At the r2SCAN+D4 level, Y2UO6 (P-3m1) shows a volume of 13 Å³/atom. At the r2SCAN+rVV10 level, KCuAl2SeS3 (Ama2) shows a volume of 24 Å³/atom. According to r2SCAN+rVV10, Li2SbTe9 (P-3m1) has a volume of 30 Å³/atom. At the r²SCAN level, HfHg (P4/mmm) shows a volume of 21 Å³/atom. At the GGA-PBE level, ThIrAs (P6_3/mmc) shows a volume of 21 Å³/atom. At the PBE+D3 level, (NO2)BrF6 (R-3) shows a volume of 15 Å³/atom. When Mg2SiO4 (Pnma) is measured, the volume is 10.37 Å³/atom (298 K, diffraction). At the HSE level, Mg2SiO4 (I4/mmm) shows a volume of 9 Å³/atom. At the HSE level, Bi2CdTiO6 (R3) shows a volume of 14 Å³/atom. At the GGA-PBE level, Mg5B (P6/mmm) shows a volume of 21 Å³/atom. According to r²SCAN, HfTiN (Cmmm) has a volume of 14 Å³/atom. Experimentally, CaTl3 (Pm-3m) has a volume of 27.54 Å³/atom (diffraction). According to r2SCAN+rVV10, CaTl3 (Pm-3m) has a volume of 27 Å³/atom. When CoO(OH) (P63/mmc) is measured, the volume is 7.77 Å³/atom (diffraction). According to r2SCAN+U, CoO(OH) (Pmn2_1) (NSP calculation) has a volume of 7 Å³/atom. According to optB86b-vdW, Ag2Sr3O4Cl2 (I4/mmm) has a volume of 17 Å³/atom. According to r2SCAN+rVV10, Zn2PCl (I-42d) has a volume of 22 Å³/atom. According to r2SCAN+rVV10, KMgHF2 (P4/mmm) has a volume of 12 Å³/atom. Experiment gives PbI2 (R-3m) a volume of 41.84 Å³/atom (diffraction). According to vdW-DF3-opt2, 6R-PbI2 has a volume of 42 Å³/atom. Experimentally, NbC (Fm-3m) has a volume of 11.16 Å³/atom (diffraction). At the r2SCAN+rVV10 level, B1 NbC shows a volume of 11 Å³/atom. According to r²SCAN, ZrBe5 (P6/mmm) has a volume of 10 Å³/atom. At the r2SCAN+rVV10 level, Hg2AlSBr2 (P-1) shows a volume of 28 Å³/atom. According to r²SCAN, NaYP2O7 (P21) has a volume of 14 Å³/atom. At the r²SCAN level, ScO(OH) (Pmn21) shows a volume of 9 Å³/atom. According to r2SCAN+D4, ZrGe2F6 (C2/m) has a volume of 16 Å³/atom. At the HSE level, Ga4SbAsP2 (I-4) shows a volume of 23 Å³/atom. At the r²SCAN level, half-Heusler LuPtSb (F-43m) shows a volume of 23 Å³/atom. According to GGA-PBE, SrPd2Si2 (I4/mmm) has a volume of 19 Å³/atom. At the r2SCAN+rVV10 level, Ba3HBr5 (Amm2) shows a volume of 31 Å³/atom. At the r²SCAN level, In4GeO4 (I-4) shows a volume of 20 Å³/atom. At the r²SCAN level, MnNiGe (F-43m) shows a volume of 14 Å³/atom. According to r²SCAN, PbInCl3 (R3c) has a volume of 32 Å³/atom. According to r²SCAN, RbCaBr3 (Pnma) has a volume of 35 Å³/atom. At the r²SCAN level, Ti7Ru4Cu4 (I4/mmm) shows a volume of 14 Å³/atom. According to r2SCAN+rVV10, Pr2Pt8B (P-6m2) has a volume of 17 Å³/atom.